YIrGa₅ in P4/mmm; DFT (r2SCAN); field gradient Vzz (Ir) 4.92 ×10²¹ V/m²; field gradient's asymmetry (Ir) 0.00; quadrupole coupling size (Ir) 97.2 MHz; highest NQR line (Ir) 48.6 MHz
Cu(111) deposited on rutile-structured TiO₂(100); r2SCAN+rVV10 (remark: this method failed a lab check: a work of adhesion's change between two substrates); work of separation 0.77 J/m²; work of adhesion (at most twice the metal's surface energy) 0.77 J/m²; contact angle 126 degrees
Al₂Se₃ in Cc, V_Se, 4a site at (0.14, 0.42, 0.36); r2SCAN+rVV10 with HSE06 band edges; transition level below conduction band (0/-2) 0.21 eV
VCrAl in P3m1; r2SCAN+SOC; orbital moments (spins along c, Cr) -0.008 μB; orbital moments (spins along a, Cr) -0.011 μB
Co₃IrTe₈ in C2/m, 193Ir Mössbauer parameters; r2SCAN+rVV10; quadrupole splitting (Ir) 0.43 mm/s; field gradient Vzz (Ir) 2.76 ×10²¹ V/m²; field gradient's asymmetry (Ir) 0.11
U₂Pd₂In in P4/mbm; DFT (r2SCAN); formation energy with spin-orbit coupling -0.451 eV/atom; states at Fermi level with spin-orbit coupling 1.14 per eV per atom
Ti₂AuGa₃ in Imm2; DFT (r2SCAN); field gradient Vzz (Au) 6.68 ×10²¹ V/m²; field gradient's asymmetry (Au) 0.23
LaOBr in P4/nmm, structure relaxed at the r²SCAN level; G0W0@r2SCAN, plus r2SCAN's shift by spin-orbit coupling; computed least direct gap 6.06 eV; vs measured: optical gap 5.35 eV (powder, diffuse reflectance edge)
BaTiGe₂O₇ in C2; DFT (r2SCAN); rms displacement along one axis at 0 K (Ba) 0.036 Å; rms displacement along one axis at 0 K (Ti) 0.040 Å; rms displacement along one axis at 0 K (Ge) 0.035 Å; rms displacement along one axis at 0 K (O) 0.059 Å
Ru₅GaAl₄ in P4/mmm; DFT (r2SCAN); least unscreened plasma energy over polarisations 7.07 eV; lowest plasmon 2.14 eV; width of clear window above plasmon 0.00 eV
V2O5 in Cc, Mn on V's site, site 4a at 0 0.13 0, in the growth that favours it most; r2SCAN with HSE06 band edges; formation energy with Fermi level at valence band top (charge +2) -1.39 eV; formation energy with Fermi level at valence band top (charge +1) 0.20 eV; formation energy with Fermi level at valence band top (charge 0) 1.95 eV; formation energy with Fermi level at valence band top (charge -1) 4.36 eV; formation energy with Fermi level at valence band top (charge -2) 6.86 eV
Fe₆NiRh₅ in Immm; r2SCAN+SOC; magnetic anisotropy constant 0.028 MJ/m³; magnetic anisotropy energy 0.0039 meV per magnetic atom
PrMn₄Al₈ in I4/mmm; DFT (r2SCAN) (remark: With all its spins parallel, the crystal lies 4.7 meV per spin above this order in r2SCAN, which is far less than in the model. So its spins don't follow the model, and none of these values can be relied on); Neel temperature without 4f moments 542 K; mean field temperature without 4f moments 805 K; Curie Weiss temperature without 4f moments -657 K; magnon bandwidth 253 meV; fastest magnon speed 82 km/s
SrMgGe in Pnma, V_Ge; hybrid DFT (HSE06) (remark: further charges may be stable); transition level above valence band (+2/+1) 0.14 eV; transition level below conduction band (+2/+1) 0.26 eV
amorphous In11Se89; r2SCAN with HSE06's shift; computed Tauc gap 1.363 eV
kieserite-type MgSeO4·H2O in C2/c, at 300 K; DFT (r2SCAN); frequency below which heat is carried (90%) 174 cm-1